Calculated properties

formula, symmetry, system, theory, remark, result, measured
FePd3Sn2, Pnma, -, PBE, -, net moment 0.00 μB/atom, -
MoNbS4, P-3m1, -, PBEsol, -, theoretical band gap 0.00 eV, -
Ge3Hf3N8, R3, -, PET-OMAD-S (machine-learned potential), -, volume 13.2 Å³/atom, -
PbZnI4, R-3m, -, PBE+D3(BJ), without LO-TO splitting, top optical phonon 153 cm-1, -
MgO2Zn, Cm, under biaxial strain of +1% in the (010) plane, rigid-ion Morse (force field), -, volume 11.9 Å³/atom, -
AlN2Y, P-6m2, -, LAK, doubtful, hole mass (harmonic mean over directions) 0.305 m_e, -
AlCo2Cu2In, P-6m2, -, PET-OMat-S (machine-learned potential), -, shear modulus (Hill average) 37.46 GPa; Young's modulus (Hill average) 102.2 GPa; elastic constant C11 192.3 GPa; elastic constant C12 130.5 GPa; elastic constant C13 58.68 GPa; elastic constant C33 244.8 GPa, -
w-BN, -, under biaxial strain of -2.4% in the (0001) plane, GW (G0W0@PBE), -, theoretical smallest direct gap 9.989 eV, "BN (hexagonal (h-BN), P63/mmc): smallest direct gap = 6.4 eV (film, 300 K, photocurrent spectroscopy)"
Ge2Si6TaTi2V, C2, -, PBEsol, -, density of states within about 0.4 eV of the Fermi level 0.327 states/eV per atom, -
Cl6GeK2Sn, Pm, under biaxial strain of +1.5% in the (100) plane, PBEsol, -, volume 30.0 Å³/atom, -
InLaO4Sr, I4mm, -, r2SCAN, -, hole mass (harmonic mean over directions) 0.715 m_e, -
KLaPbNbO6, F-43m, at 2.5 GPa, AM05, "doubtful: the average over energy may be far from the value at the Fermi level itself, and can even change the other way", density of states within about 0.2 eV of the Fermi level 0.200 states/eV per atom, -
N3NbTi2, P-3m1, under biaxial strain of -0.5% in the (0001) plane, PBE, -, volume 9.9 Å³/atom, -
GaIn3Se2Te2, P3m1, -, PET-OMAD-S+D3(BJ) (machine-learned potential), -, energy of formation -0.32 eV/atom, -
W3Mo3PtAg, Pmmm, -, EAM (force field), -, lowest optical phonon at the zone centre (negative if imaginary) 69.57 cm⁻¹, -
LaPt5, P6/mmm, -, r2SCAN, doubtful: it includes the strain energy of another functional's geometry, energy of formation -0.84 eV/atom, -